DFT results

Compound; Space group; Functional; Incompressibility [GPa]; experimental value
sphalerite-type CdTe; -; DFT-PBE; 36; bulk modulus 42.4 GPa
ordered AlAs₀.₅Sb₀.₅; P3m1; DFT-PBEsol; 61; -
stishovite (SiO₂); -; MACE-MPA-0 (machine-learned potential); 281; bulk modulus 306 GPa (stishovite, isothermal)
Sc-Nb-Ga compound ScNbGa₂; P4/mmm; PET-OMat-S (machine-learned potential); 121; -